Simulation summary

Experimentally, NbC (Fm-3m) has a volume of 11.16 Å³/atom (diffraction). We ran RPBE on rock-salt NbC (space group Fm-3m) and found that its V/N is 11.4 Å3/atom. We ran GGA-PBE on TiMoNb₃Ru₅ (space group Pm, monoclinic) (+1% [100] uniaxial strain) and found that its V/N is 15.6 Å3/atom. Experiment gives ZnS (P63mc) a volume of 19.71 Å³/atom (8-layer polytype, diffraction). When 8H-zinc sulfide (space group P6₃mc, hexagonal) is calculated with PET-OMAD-S (machine-learned potential), the V/N is 19.2 Å3/atom. We ran SevenNet-0 (machine-learned potential) on ScCu₂InO₄ (space group C2/m, monoclinic) (+3.6% biaxial strain parallel to (100)) and found that its V/N is 14.4 Å3/atom. We ran GGA-PBE on Ti2PtNiSi2 (space group P21/m) and found that its V/N is 14.1 Å3/atom. In the lab, ZrO2 (Pca21) shows a volume of 11.28 Å³/atom (diffraction). When ZrO2 (space group Pca21) is calculated with rigid-ion Morse (force field), the V/N is 11.4 Å3/atom. When MgAgB₂ (space group P6̄m2, hexagonal) (P = 6 GPa) is calculated with PET-OMat-S (machine-learned potential), the V/N is 12.0 Å3/atom. When Hf₃CoNiSi₃ (space group Amm2, orthorhombic) (+0.8% biaxial strain parallel to (001)) is calculated with GGA-PBE, the V/N is 15.4 Å3/atom. We ran GGA-PBEsol on monoclinic GaAlO₃ and found that its V/N is 10.1 Å3/atom. We ran GGA-PBEsol on TaCrMo₂P₄ (space group Pmm2, orthorhombic) and found that its V/N is 14.0 Å3/atom. When Cd₄SSe₂Te (space group P3m1, trigonal) (-1.5% biaxial strain parallel to (0001)) is calculated with Stillinger-Weber (force field), the V/N is 27.8 Å3/atom. When W₂SSe₃ (space group P3̄m1, trigonal) (P3̄m1 chemical order, 5% hetero-pairs) is calculated with GFN1-xTB (tight binding), the V/N is 18.4 Å3/atom. When FeMoSi₂ (space group P2₁, monoclinic) is calculated with MACE-MPA-0 (machine-learned potential), the V/N is 13.0 Å3/atom. When MnRuCo2Pb2 (space group P-3m1) (+1.5% uniaxial strain along [1-100]) is calculated with GGA-PBE, the V/N is 16.0 Å3/atom. When IrPtGeSi (space group Pm) is calculated with r²SCAN, the V/N is 15.3 Å3/atom. We ran GGA-PBE on Rb₂Zr₂O₅ (space group P4/mmm, tetragonal) and found that its V/N is 17.3 Å3/atom. We ran PET-OMat-S+D3(BJ) (machine-learned potential) on SnGe3O8 (space group Immm) (-0.8% uniaxial strain along [010]) and found that its V/N is 10.2 Å3/atom. When FeCoNi (space group Imm2, orthorhombic) (-1% [100] uniaxial strain) is calculated with GGA-PBEsol, the V/N is 10.6 Å3/atom. When BaSrTe2O6 (space group Pm) (+2% biaxial strain in the (001) plane) is calculated with SevenNet-l3i5+D3(BJ) (machine-learned potential), the V/N is 18.0 Å3/atom. When Hf₂CoNi₂Si₄ (space group Imm2, orthorhombic) (P = 6 GPa) is calculated with GGA-PBE, the V/N is 14.2 Å3/atom. When unstrained SiC (F-43m) is measured, the volume is 10.35 Å³/atom (diffraction). We ran Tersoff (force field) on 3C-silicon carbide (-0.5% biaxial strain parallel to (001)) and found that its V/N is 10.3 Å3/atom. We ran GGA-PBE on LiAgO (space group R3m) and found that its V/N is 12.3 Å3/atom. When Cd₂FeClBr₅ (space group P3m1, trigonal) (-1.5% biaxial strain parallel to (0001)) is calculated with rVV10, the V/N is 26.8 Å3/atom. We ran GFN1-xTB (tight binding) on Ga₄AlPAs₄ (space group R3m, rhombohedral) (-1% biaxial strain parallel to (0001)) and found that its V/N is 22.9 Å3/atom.